Calculated properties

rock-salt gallium telluride by GGA-PBE -> density of states within about 0.2 eV of the Fermi level 0.410 states/eV per atom, mean Fermi velocity 11.12 10⁵ m/s
MnHf$_{2}$Ta$_{3}$Sb$_{2}$ in Pm, no. 6 by GGA-PBEsol -> net magnetic moment 0.11 μB/atom
GaCuCoSb in Pmc2$_{1}$, no. 26, -2% biaxial strain in the (001) plane by GGA-PBEsol -> lattice constant a 3.565 Å, lattice constant b 5.746 Å, lattice constant c 5.840 Å, density 8.716 g/cm³, mean distance to the nearest neighbour 2.437 Å, shortest distance from Ga to its first shell of neighbours 2.361 Å
Ga$_{5}$InN$_{6}$ in P31m, no. 157, +2% biaxial strain in the (10-10) plane by PET-MAD-S 1.6+D3(BJ) (machine-learned potential) -> energy relative to the unstrained cell 10.84 meV/atom, mean in-plane stress, positive in tension 7.111 GPa
InTe (indium monotelluride), freestanding sheet by HSE06@PBE -> electron affinity 3.48 eV
Ag$_{3}$SCl in R3, no. 146 by GGA-PBEsol (remark: doubtful) -> hole mass (harmonic mean over directions) 2.469 m_e
TiTaSiGe in Pmmn, +2.4% biaxial strain in the (100) plane, other dimensions held by r²SCAN -> mean distance to the nearest neighbour 2.601 Å, shortest distance from Si to its first shell of neighbours 2.566 Å, longest distance from Si to its first shell of neighbours 3.039 Å
SnTiPbBaO$_{6}$ in P4/nmm, no. 129 by GGA-PBEsol -> energy relative to the F-43m order 1.309 meV/atom
Fe (iron) in I4/mmm, no. 139 by r²SCAN -> volume 11.4 Å³/atom; vs lab value: Fe (Im-3m): volume = 11.78 Å³/atom (298 K, diffraction)
zinc-blende beryllium oxide, -1.6% biaxial strain in the (111) plane by r²SCAN -> energy relative to the unstrained cell 6.927 meV/atom, mean in-plane stress, positive in tension -9.816 GPa
infinite-layer CuCaO$_{2}$, +3.6% biaxial strain in the (001) plane by LDA -> strain normal to the (001) plane -1.241 %
ordered W$_{0.5}$Mo$_{0.5}$Se$_{2}$ in P$\bar{6}$m2, no. 187, -3.6% biaxial strain in the (0001) plane by LDA -> volume 18.4 Å³/atom
Zn$_{2}$Co$_{4}$Na$_{2}$O$_{7}$ in P4$_{2}$nm, no. 102 by r²SCAN -> calculated gap between filled and empty bands at the mesh's k-points, which can be wider than the band gap (0 if under 0.1 eV) 0.32 eV
hcp zirconium by GGA-PBEsol -> resistivity times mean free path, ρλ (along c) 9.236 10⁻¹⁶ Ω m²
GeBi$_{2}$Te$_{4}$, freestanding sheet, +0.5% biaxial strain in its plane by GGA-PBE (remark: doubtful) -> electron affinity 4.37 eV
B2 cesium bromide by PBE0@PBE -> calculated smallest direct gap 6.167 eV; vs lab value: band gap = 7.18 eV
CdPdY in F$\bar{4}$3m, no. 216 by r²SCAN -> bulk modulus 76 GPa
AlB3N3As in P3m1, at 4 GPa by PBE+D3(BJ) -> volume 10.2 Å³/atom
Zn$_{4}$PdCo$_{12}$La$_{6}$ in Im$\bar{3}$m, no. 229 by GGA-PBE -> formation energy -0.08 eV/atom
Co2TlS2 in I4/mmm by GGA-PBEsol -> formation energy -0.40 eV/atom
Ti$_{2}$ZrN$_{3}$ in I4/mmm, no. 139 by GGA-PBE -> density of states within about 0.2 eV of the Fermi level 0.391 states/eV per atom
Bi$_{2}$Sb$_{2}$S$_{3}$Te$_{3}$ in Cm, no. 8, +2% biaxial strain in the (010) plane by PBE+D3(BJ) -> hole mass (harmonic mean over directions) 0.251 m_e, energy relative to the unstrained cell 4.171 meV/atom, mean in-plane stress, positive in tension 1.111 GPa
MoTiHf$_{2}$Si$_{4}$ in Pmmm, no. 47, at 9 GPa by GGA-PBE (remark: doubtful) -> density of states within about 0.2 eV of the Fermi level 0.562 states/eV per atom
ordered Ga$_{1.5}$Al$_{0.5}$O$_{3}$ in Cm, no. 8, -1.5% biaxial strain in the (010) plane by HSE06@PBE -> calculated smallest direct gap 4.768 eV; vs lab value: Ga1.5Al0.5O3 (alloy, monoclinic beta, C2/m): band gap = 5.15 eV (film, XPS energy loss onset)
hcp magnesium in P6$_{3}$/mmc, no. 194, -2.4% biaxial strain in the (11-20) plane by GGA-PBEsol -> lowest optical phonon at the zone centre (negative if imaginary) 127.6 cm⁻¹
ordered W$_{0.5}$Mo$_{0.5}$N in P6$_{3}$/mmc, no. 194 by PET-OMat-S (machine-learned potential) -> volume 10.2 Å³/atom
FePI in Pmn2$_{1}$, no. 31, +1% uniaxial strain along [010] by MACE-MPA-0 (machine-learned potential) (remark: doubtful: it relaxed to a cell whose proportions differ from the given one's by over 8%) -> energy relative to the unstrained cell 0.470 meV/atom, uniaxial stress, positive in tension 0.757 GPa
K$_{2}$N$_{2}$O$_{3}$S$_{3}$ in Pm, no. 6 by GGA-PBEsol -> hole mass (harmonic mean over directions) 3.823 m_e
NbN in P63mc by WC -> density of states within about 0.2 eV of the Fermi level 0.291 states/eV per atom, mean Fermi velocity 3.228 10⁵ m/s
Mg$_{3}$Sb$_{2}$ (magnesium antimonide) in Pn$\bar{3}$m, no. 224 by rSCAN (remark: doubtful: it includes the strain energy of another functional's geometry) -> formation energy -0.40 eV/atom; vs lab value: Mg3Sb2 (P-3m1): formation enthalpy = -68.1 kcal/mol, or -0.591 eV/atom
GaSBr, freestanding sheet by PBEsol+SOC -> mean electron effective mass 0.64 m_e
NbHf$_{2}$CN$_{2}$ in Imm2, no. 44 by r²SCAN -> density of states within about 0.2 eV of the Fermi level 0.285 states/eV per atom